Computed values

DFT (PBEsol) run on MgAu2TiGe2 [R3m], antimony substitutional on germanium (10-fold site), 1 out of 8 finished: unit-cell parameter a = 4.311 Å, c-axis lattice parameter = 21.42 Å, mean distance between the dopant and its 10 nearest neighbours = 2.962 Å, relative change in volume per atom = 2.001 %
DFT (r2SCAN) run on GeSb2Te4 [R-3m], lithium substitutional on germanium, 1 out of 4 finished: unit-cell parameter a = 4.291 Å, c-axis lattice parameter = 39.01 Å, mean distance between the dopant and its 6 nearest neighbours = 2.943 Å, relative change in volume per atom = -0.805 %
DFT (PBEsol) run on zinc-blende SnGe, gallium substitutional on tin, 1 out of 16 finished: unit-cell parameter a = 6.086 Å, mean distance between the dopant and its 4 nearest neighbours = 2.476 Å, relative change in volume per atom = -1.494 %
DFT (PBEsol) run on Fe4Co3Pd [Im-3m] finished: unit-cell parameter a = 5.715 Å
DFT (PBEsol) run on Cu2ZnO4 [Fddd] finished: unit-cell parameter a = 7.661 Å, b-axis length = 7.662 Å, c-axis lattice parameter = 10.39 Å
DFT (PBEsol) run on In2Al3 [P-1] finished: unit-cell parameter a = 3.050 Å, b-axis length = 5.697 Å, c-axis lattice parameter = 6.250 Å, mass density = 5.043 g/cm^3, nearest-neighbor distance averaged over all atoms = 2.842 Å, mean separation ⟨d⟩ between indium and its 12 closest neighbors = 3.170 Å
DFT (PBE) run on NbP [I4_1md] finished: unit-cell parameter a = 3.344 Å, c-axis lattice parameter = 11.46 Å, mass density = 6.422 g/cm^3, nearest-neighbor distance averaged over all atoms = 2.544 Å, minimum interatomic distance = 2.544 Å; vs experimental value: a = 3.33, c = 11.38 Å (NbAs type), density 6.504 g/cm³ (X-ray)
DFT (PBEsol) run on AlBN2 [Pmc2_1] finished: unit-cell parameter a = 2.818 Å, b-axis length = 5.023 Å, c-axis lattice parameter = 4.559 Å
DFT (LDA) run on Ge3Si7 [Cm] finished: unit-cell parameter a = 6.685 Å, b-axis length = 3.860 Å, c-axis lattice parameter = 15.90 Å
DFT (r2SCAN) run on Hf2GaSb3 [P-4m2], tungsten substitutional on hafnium, W doping level: 12.5% finished: unit-cell parameter a = 3.893 Å, c-axis lattice parameter = 8.585 Å, mean distance between the dopant and its 9 nearest neighbours = 2.909 Å, relative change in volume per atom = -1.699 %
DFT (PBEsol) run on AgCuIn4 [I422] finished: unit-cell parameter a = 6.760 Å, c-axis lattice parameter = 5.334 Å, mass density = 8.593 g/cm^3, nearest-neighbor distance averaged over all atoms = 2.806 Å, minimum interatomic distance = 2.667 Å
DFT (PBEsol) run on InGaAlN3 [P3m1], C substituting for N (next to 1 Ga and 3 In), 1 in 18 finished: unit-cell parameter a = 3.262 Å, c-axis lattice parameter = 16.20 Å, mean distance between the dopant and its 4 nearest neighbours = 2.067 Å, relative change in volume per atom = 0.412 %
PBE+D3(BJ) run on ZrPtS4 [P3m1], chlorine substitutional on sulfur (site 2 of 4), Cl doping level: 25% finished: unit-cell parameter a = 3.532 Å, c-axis lattice parameter = 11.25 Å, mean distance between the dopant and its 3 nearest neighbours = 2.644 Å, relative change in volume per atom = -0.482 %
DFT (PBEsol) run on HfZrTiN3 [Imm2], C substituting for N (site 1 of 3), 16.7% C finished: unit-cell parameter a = 3.145 Å, b-axis length = 4.469 Å, c-axis lattice parameter = 9.428 Å, mean distance between the dopant and its 6 nearest neighbours = 2.208 Å, relative change in volume per atom = 1.252 %
DFT (PBEsol) run on GeH, nanosheet finished: unit-cell parameter a = 4.014 Å, thickness d from the bottommost to the topmost atom = 3.858 Å
DFT (r2SCAN) run on HfZr2TiO8 [C222], nitrogen substitutional on oxygen (next to 1 Hf and 2 Zr), N doping level: 12.5% finished: unit-cell parameter a = 5.613 Å, b-axis length = 10.40 Å, c-axis lattice parameter = 5.638 Å, mean distance between the dopant and its 3 nearest neighbours = 2.133 Å, relative change in volume per atom = 1.601 %
DFT (PBE) run on MgAg [P4/mmm], cadmium substitutional on silver, doped at 1 in 16, biaxially strained by +1.5% in the (001) plane finished: unit-cell parameter a = 3.383 Å, c-axis lattice parameter = 3.294 Å, mean distance between the dopant and its 14 nearest neighbours = 3.125 Å, relative change in volume per atom = 0.516 %
DFT (PBEsol) run on zinc-blende GaN finished: unit-cell parameter a = 4.498 Å; vs experimental value: a = 4.5 Å (zincblende, 298 K)
DFT (PBE) run on HgZnS2 [Cm] finished: unit-cell parameter a = 13.40 Å, b-axis length = 4.015 Å, c-axis lattice parameter = 11.52 Å, cell angle beta (conventional cell) = 115.4 deg
DFT (PBE) run on half-Heusler GdPtBi finished: unit-cell parameter a = 6.792 Å, mass density = 11.90 g/cm^3, nearest-neighbor distance averaged over all atoms = 2.941 Å, mean separation ⟨d⟩ between gadolinium and its 4 closest neighbors = 2.941 Å; vs experimental value: a = 6.68 Å (single crystal, X-ray diffraction)
DFT (r2SCAN) run on Sc2InGaN4 [Pmm2] finished: unit-cell parameter a = 3.184 Å, b-axis length = 4.528 Å, c-axis lattice parameter = 6.281 Å, mass density = 6.060 g/cm^3, nearest-neighbor distance averaged over all atoms = 2.204 Å, mean separation ⟨d⟩ between gallium and its 6 closest neighbors = 2.217 Å
PBE+D3(BJ) run on Hf3ZrSe8 [P-3m1], Cl substituting for Se (site 3 of 4), 1 in 24 finished: unit-cell parameter a = 3.707 Å, c-axis lattice parameter = 24.31 Å, mean distance between the dopant and its 3 nearest neighbours = 2.689 Å, relative change in volume per atom = -0.537 %
DFT (PBE) run on In3La3TlGa2 [P3], germanium substitutional on gallium (next to 3 In and 6 La), 1 out of 6 finished: unit-cell parameter a = 7.891 Å, c-axis lattice parameter = 4.568 Å, mean distance between the dopant and its 9 nearest neighbours = 3.180 Å, relative change in volume per atom = -0.196 %
DFT (PBE) run on Hg2ZnTe3 [Cm], Al substituting for Zn, 1 in 5 finished: unit-cell parameter a = 7.988 Å, b-axis length = 13.84 Å, c-axis lattice parameter = 4.578 Å, mean distance between the dopant and its 4 nearest neighbours = 2.685 Å, relative change in volume per atom = 0.925 %
DFT (r2SCAN) run on TaSiC2 [P3m1] finished: unit-cell parameter a = 3.212 Å, c-axis lattice parameter = 16.39 Å
DFT (PBE) run on body-centered cubic Nb, substitutional molybdenum dopant, 1 out of 32 finished: unit-cell parameter a = 3.302 Å, mean distance between the dopant and its 8 nearest neighbours = 2.816 Å, relative change in volume per atom = -0.463 %
DFT (PBEsol) run on Mg8Ge8SN15 [P1] finished: unit-cell parameter a = 7.697 Å, b-axis length = 7.713 Å, c-axis lattice parameter = 8.510 Å
DFT (PBE) run on Co3Sn2S2 [R-3m], antimony substitutional on tin (8-fold site), Sb doping level: 25% finished: unit-cell parameter a = 5.410 Å, c-axis lattice parameter = 13.10 Å, mean distance between the dopant and its 8 nearest neighbours = 2.748 Å, relative change in volume per atom = 0.346 %
DFT (PBEsol) run on baddeleyite-type NbNO [P2_1/c] finished: unit-cell parameter a = 4.952 Å, b-axis length = 5.017 Å, c-axis lattice parameter = 5.168 Å; vs experimental value: a = 4.97, b = 5.033, c = 5.193 Å (298 K, X-ray diffraction, on the paper's own axes)
DFT (PBEsol) run on SnGeSeTe [R3m], iodine substitutional on selenium, I doping level: 14.3% finished: unit-cell parameter a = 4.175 Å, c-axis lattice parameter = 21.63 Å, mean distance between the dopant and its 6 nearest neighbours = 3.176 Å, relative change in volume per atom = 3.774 %
DFT (PBEsol) run on ScInN2 [P2/m], carbon substitutional on nitrogen (site 4 of 4), 1 out of 12 finished: unit-cell parameter a = 5.529 Å, b-axis length = 3.255 Å, c-axis lattice parameter = 7.988 Å, mean distance between the dopant and its 6 nearest neighbours = 2.292 Å, relative change in volume per atom = 0.861 %
DFT (PBEsol) run on BaCo2As2 [I4/mmm] finished: unit-cell parameter a = 3.878 Å, c-axis lattice parameter = 12.61 Å, mass density = 7.092 g/cm^3, nearest-neighbor distance averaged over all atoms = 2.512 Å, minimum interatomic distance = 2.305 Å; vs experimental value: a = 3.954, c = 12.641 Å (ThCr2Si2-type body-centered tetragonal, 300 K, powder XRD)